Computed values

boron nitride (P-6m2), +1% [11-20] uniaxial strain, lateral dimensions fixed by GFN1-xTB (tight binding) -> energy relative to the unstrained cell 2.373 meV/atom, uniaxial stress, positive in tension 8.134 GPa
Ge2 Si1 Sn1 (R3m), +3% (0001) biaxial strain by GFN1-xTB (tight binding) -> energy relative to the unstrained cell 15.99 meV/atom, mean in-plane stress, positive in tension 3.166 GPa
B2 ScCu (Pm-3m) by LDA -> bulk modulus 106 GPa
Ge1 Sn1 Te4, 2D slab by PET-OMAD-S (machine-learned potential) (remark: without LO-TO splitting) -> highest zone-center phonon 167 cm-1
Ge1 S1 Se1 Sn1 (P4/mmm) by MACE-MPA-0 (machine-learned potential) -> shear modulus (Hill average) 25.71 GPa, Young's modulus (Hill average) 67.36 GPa, elastic constant C11 90.34 GPa, elastic constant C12 65.47 GPa, elastic constant C13 18.46 GPa, elastic constant C33 146.3 GPa
Hf4SSe7 (P3m1), +2% biaxial strain in the (0001) plane by optB88-vdW -> mean in-plane stress, positive in tension 2.626 GPa
Ag3 Pt3 Sb1 Sn1 (Pmm2) by SevenNet-l3i5 (machine-learned potential) -> volume 19 Å³/atom
InBN2 (P3m1) by GW (G0W0 from PBE) -> calculated band gap 1.6 eV
Mo2 S1 Se1 Te2 (P3m1), +1% (0001) biaxial strain by PBE0 (remark: doubtful) -> calculated band gap 1.0 eV
Cd4 S2 Se1 Te1 (P4mm) by optB88-vdW -> density of states at the Fermi level 0.125 states/eV per atom
Fe2 Mn1 Ni9 (Cmmm), -0.8% (001) biaxial strain by GGA-PBEsol -> magnetic moment 1.2 μB/atom
anti-CdCl2-type cesium monoxide, P = 2 GPa by RPBE -> calculated smallest direct gap 2.334 eV [measured: Cs2O (R-3m) at ambient pressure: smallest direct gap 2.2 eV (powder, 4.2 K, optical absorption)]